cinnabar-type CdTe [P3121] / PET-MAD-S 1.6+D3(BJ) (machine-learned potential) / mean atomic volume 30.7 A^3/atom [experiment: CdTe (F-43m): volume = 34.01 Å³/atom (diffraction)]
orthorhombic Sc3As2S [Immm], -1% isotropic strain within the (100) plane / MS0 / mean atomic volume 19.5 A^3/atom
CuAl2-type Ta2Ni [I4/mcm], +1% isotropic strain within the (100) plane / r²SCAN / mean atomic volume 15.6 A^3/atom [experiment: unstrained Ta2Ni (I4/mcm): volume = 15.69 Å³/atom (diffraction)]
hexagonal PtIr2Cu3 [P-6m2], +0.75% isotropic strain within the (0001) plane / r²SCAN / mean atomic volume 13.5 A^3/atom
orthorhombic ordered In0.6Ga0.2Al0.2Sb [Imm2] / PET-OMAD-S (machine-learned potential) / mean atomic volume 32.2 A^3/atom
chalcopyrite AuInS2 / TM / mean atomic volume 23.9 A^3/atom
MgHf2In3 [P2/m] / PBEsol / mean atomic volume 20.9 A^3/atom
trigonal ordered Hg0.25Cd0.75Se0.25Te0.75 [P3m1] / B1WC / mean atomic volume 32.4 A^3/atom
trigonal ZrMo3S6Te2 [P3m1] / r²SCAN+D3(BJ) / mean atomic volume 20.6 A^3/atom
orthorhombic ordered Mg0.25Zn0.75S0.5Te0.5 [Amm2] / SCAN+rVV10 / mean atomic volume 24.3 A^3/atom
3R-AgAlO2, at 6 GPa / LDA / mean atomic volume 10.3 A^3/atom [experiment: AgAlO2 (P63/mmc) at ambient pressure: volume = 11.09 Å³/atom (diffraction)]
trigonal SrFe2O6 [P-31m] / HSE06 (remark: not the ground state) / mean atomic volume 12.4 A^3/atom
monoclinic HfO2 [P21/c] / PET-OMat-S (machine-learned potential) / mean atomic volume 11.7 A^3/atom [experiment: volume = 11.53 Å³/atom (diffraction)]
Ruddlesden-Popper Ba2ZrO4 [I4/mmm], -4.5% biaxial strain in the (001) plane / PBEsol / mean atomic volume 15.6 A^3/atom [experiment: unstrained Ba2ZrO4 (I4/mmm): volume = 17.16 Å³/atom (diffraction)]
triclinic ordered Al0.75Ga0.25O [P1] / r²SCAN / mean atomic volume 14.8 A^3/atom
triclinic AsF4 [P1], at 1.5 GPa / rVV10 / mean atomic volume 13.1 A^3/atom